Calculated properties

With r²SCAN+rVV10, we obtain for hexagonal SnHgSeTe [P6<sub>3</sub>mc] an atomic volume of 32.9 Å³ per atom. Calculations on beta-GaS [P6<sub>3</sub>/mmc] (applied [1-100]–[0001] shear of +3.6%) with PET-MAD-S 1.6+D3(BJ) (machine-learned potential) (remark: without LO-TO splitting) yield a highest phonon wavenumber at q = 0 (without LO–TO splitting) of 366 1/cm. Measurements on unstrained GaS (β, P63/mmc) find a highest zone-centre phonon of 360.7 cm⁻¹ (298 K, A1g mode, Raman). With PET-OMAD-S (machine-learned potential), we obtain for hexagonal Hf<sub>2</sub>V<sub>3</sub>NbN<sub>6</sub> [P-6m2] a ΔE<sub>f</sub> of -1.41 eV atom⁻¹. Calculations on orthorhombic InTe [Pnnm] with DFT-PBEsol yield an atomic volume of 29.1 Å³ per atom. As measured, InTe (Fm-3m) has a volume of 29.22 Å³/atom (diffraction). With LAK, we obtain for trigonal PbSi<sub>2</sub>Ge<sub>3</sub> [P3m1] a calculated band gap of 0.00 eV. With DFT-PBEsol, we obtain for tetragonal YNi<sub>2</sub>B<sub>2</sub>C [I4/mmm] ((100)-plane biaxial strain: +2.4%, cell clamped out of plane) an electron-phonon coupling parameter of 0.731 and an electronic mean free path ℓ at room temperature of 3.485 nm. Calculations on triclinic InGaSe<sub>2</sub>I<sub>2</sub> [P1] with r²SCAN+D3(BJ) yield a Γ-point frequency of the computational cell's topmost phonon branch of 262.0 1/cm and a formation energy referenced to the C2/m phases of GaSeI and InSeI of 11.68 meV/atom. With PET-MAD-S 1.6+D3(BJ) (machine-learned potential), we obtain for PtS2Cl2 [C2/m] (+2.4% uniaxial strain along [010]) an atomic volume of 20.9 Å³ per atom. With N12, we obtain for hexagonal MoAs [P-6m2] (same cell size and shape as MoP) a lowest zone-center optical phonon frequency (negative if imaginary) of 348.4 1/cm. Calculations on monoclinic Ca<sub>6</sub>S<sub>5</sub>Se [C2/m] with DFT (r2SCAN) yield an ε<sub>s</sub> of 10.9. Calculations on trigonal GaB<sub>2</sub>NP<sub>2</sub> [P3m1] with DFT (r2SCAN) yield a ΔE<sub>f</sub> of -0.52 eV atom⁻¹. With DFT (r2SCAN), we obtain for hcp Fe [P63/mmc] (+0.75% biaxial strain in the (11-20) plane) (remark: without LO-TO splitting) a highest phonon wavenumber at q = 0 (without LO–TO splitting) of 323 1/cm. With TM, we obtain for cubic K2HfRuO6 [#225] (remark: doubtful: the cells may be in different spin or electronic states, so their differences needn't come from the stated change) a density of states within about 0.2 eV of the Fermi energy of 0.447 states/eV per atom. Calculations on Ge-III (applied [110]–[001] shear of +2.25%) with hybrid DFT (HSE06) yield a mean distance to the closest neighbouring atom of 2.482 angstrom, a distance from germanium to the closest atom in its first coordination shell of 2.477 angstrom and a distance from Ge to its farthest first-shell neighbor of 2.522 angstrom. Calculations on tetragonal RhCu<sub>2</sub>Ga [P4/mmm] with r²SCAN-L yield a density of states within about 0.2 eV of the Fermi energy of 0.221 states/eV per atom and a mean Fermi velocity ⟨v<sub>F</sub>⟩ of 6.723 10⁵ m/s. Calculations on C15 Laves phase TaV<sub>2</sub> with SCAN+rVV10 yield a density of states within about 0.2 eV of the Fermi energy of 1.465 states/eV per atom. Calculations on hexagonal TaMoPt<sub>6</sub> [P-6m2] with DFT (r2SCAN) yield an atomic volume of 15.4 Å³ per atom. Calculations on orthorhombic Sn<sub>5</sub>Se<sub>4</sub>Te [Immm] with DFT-PBEsol yield a bulk modulus B of 54 GPa. Calculations on tetragonal NiSn<sub>4</sub> [I4/mmm] ((001) in-plane biaxial strain of +2.4%) with DFT-PBEsol yield a lowest zone-center optical phonon frequency (negative if imaginary) of 11.40 1/cm. With MS2, we obtain for cubic LiTiRhGe [F-43m] an atomic volume of 13.5 Å³ per atom. Calculations on rhombohedral AgInSn [R-3m] (same cell size and shape as AgAuSn) with DFT (r2SCAN) yield a mean distance to the closest neighbouring atom of 2.788 angstrom and a mean distance between the indium site and the 11 closest atoms of 3.039 angstrom. Calculations on trigonal NaScTe<sub>2</sub> [P-3m1] with DFT-PBEsol yield a lowest zone-center optical phonon frequency (negative if imaginary) of 93.32 1/cm. With DFT (r2SCAN), we obtain for SnC [P3m1] (+2.4% biaxial strain in the (0001) plane) (remark: doubtful) an orientationally averaged electronic relative permittivity ε<sub>r</sub>,∞ of 10.05 and a direction-averaged n(0) of 3.170. Calculations on rhombohedral Cd<sub>2</sub>YBiO<sub>6</sub> [R3] with DFT (r2SCAN) yield a lowest zone-center optical phonon frequency (negative if imaginary) of 92.85 1/cm. Calculations on MgZn2Se2Te [Cm] with hybrid DFT (HSE06) yield a calculated band gap of 2.42 eV. With hybrid DFT (HSE06), we obtain for rhombohedral KCuCl<sub>2</sub> [R-3m] a calculated band gap of 4.77 eV. Calculations on trigonal LiIrSe2 [#164] with RPA@r²SCAN yield a ΔE<sub>f</sub> of -0.74 eV atom⁻¹. With HISS, we obtain for orthorhombic Li<sub>3</sub>RhO<sub>4</sub> [Cmmm] (remark: not the ground state) a total magnetic moment per atom of 0.25 μB per atom. With hybrid DFT (HSE06), we obtain for tetragonal Ti<sub>4</sub>TaCu<sub>3</sub> [P4/mmm] a calculated band gap of 0.00 eV. Calculations on tetragonal NiPtAl<sub>2</sub> [P4/mmm] with PBEsol+DMFT yield a maximum PM-phase persistent d-shell moment of 0.069 Bohr magnetons, a maximum equal-time d-shell moment of 0.947 Bohr magnetons and a mass enhancement m*/m of 1.131. With PET-OMAD-S (machine-learned potential), we obtain for MgGa2GeN4 [I-42m] an atomic volume of 11.6 Å³ per atom. With DFT (r2SCAN), we obtain for orthorhombic Sr<sub>2</sub>AgZn [Amm2] (remark: without LO-TO splitting) a highest phonon wavenumber at q = 0 (without LO–TO splitting) of 136 1/cm.